compound; space group; case; functional; remark; result; experiment
Li2SmNd; Fm-3m; -; r2SCAN; -; magnetic moment 2.81 μB per atom; -
Ga2PSb; P3m1; -; r2SCAN; -; volume 24.4 Å³ per atom; -
HfZrO4; Pmmn; +1.6% biaxial strain in the (001) plane; LDA; -; "energy relative to the unstrained cell 9.911 meV/atom; mean in-plane stress, positive in tension 9.533 GPa"; -
rock-salt rubidium iodide; Fm-3m; -; RPBE; -; "mean electronic relative permittivity 2.509; long-wavelength refractive index (mean over directions) 1.584; birefringence (extraordinary less ordinary index) 0.000"; electronic permittivity = 2.59, refractive index = 1.647 (single crystal, at 589 nm, 298 K)
AlC2Hf; R-3m; +2% (0001) biaxial strain, out-of-plane dimension fixed; optB88-vdW; -; computed band gap 0.00 eV; -
Pb7S6Se; C2/m; +2% [001] uniaxial strain; PBE; -; "hole mass (harmonic mean over directions) 0.150 m_e; energy relative to the unstrained cell 1.761 meV/atom; uniaxial stress, positive in tension 1.071 GPa"; -
BaO6SnSrZr; F-43m; +3% uniaxial deformation along [001], cell otherwise fixed; PBEsol; doubtful; energy relative to the unstrained cell 10.93 meV/atom; -
anatase-type tin dioxide; -; -1.2% isotropic strain within the (001) plane; revPBE+D3(BJ); -; "hole mass (harmonic mean over directions) 4.590 m_e; energy relative to the unstrained cell 2.857 meV/atom; mean in-plane stress, positive in tension -2.748 GPa"; -
BiCl3; -; sheet, +1.6% uniaxial strain in its plane, at right angles to a shortest lattice vector; HSE06; -; electron affinity 4.26 eV; -
C3Si2Zr; P3m1; -; PBE; doubtful; electron effective mass 0.64 electron masses; -
SiSn; Pmma; -1.6% biaxial strain in the (001) plane; PBEsol; -; "energy relative to the unstrained cell 4.883 meV/atom; mean in-plane stress, positive in tension -1.766 GPa"; -
SnSSe; P63mc; -; PBE+D3(BJ); -; computed band gap 0.62 eV; SnSSe (alloy, P-3m1): band gap = 1.59 eV (nanostructure, diffuse reflectance)